1. SrPdF6 (R-3m, #166): rev-vdW-DF2 V/N 13.5 Å^3/atom
2. ordered Sn0.25Ge0.625Si0.125 (R3m, #160): r²SCAN V/N 25.4 Å^3/atom
3. Al5Bi3Se3 (Pmm2, #25): GGA-PBEsol V/N 29.7 Å^3/atom
4. InAlSSe (Pm, #6): r2SCAN+D3(BJ) V/N 25.6 Å^3/atom
5. cubic GeTe (Fm-3m, #225): optB88-vdW V/N 28.3 Å^3/atom [measured: volume = 27.16 Å³/atom (diffraction)]
6. CaPb2SnTe4 (P4/mmm, #123): optB88-vdW V/N 34.1 Å^3/atom
7. Sc3SeTe2 (Immm, #71): r²SCAN V/N 23.9 Å^3/atom
8. La3FeO (Pm-3m, #221): GGA-PBEsol V/N 23.8 Å^3/atom
9. Hf3Se2Te4 (P-3m1, #164): optB88-vdW V/N 29.6 Å^3/atom
10. RuPt (P-6m2): LDA+SOC V/N 14.0 Å^3/atom
11. AuCu2SbS4 (I-42m, #121), [001] axis strained uniaxially by -1%: r²SCAN V/N 20.6 Å^3/atom
12. ZrMo2Si6 (C222, #21): PET-MAD-S 1.6 (machine-learned potential) V/N 14.2 Å^3/atom
13. Cu2InAlS4 (I-42m), -1.5% uniaxial strain along [001]: HISS V/N 19.7 Å^3/atom
14. akimotoite (MgSiO3), [1-100] axis strained uniaxially by +1.5%: r²SCAN V/N 8.8 Å^3/atom [measured: unstrained MgSiO3 (R-3): volume = 8.75 Å³/atom (diffraction)]
15. GdLaO2 (C2/m, #12): SevenNet-l3i5 (machine-learned potential) V/N 16.2 Å^3/atom
16. Ag2ZnGeSeS3 (Cm, #8): PET-OMAD-S (machine-learned potential) V/N 21.6 Å^3/atom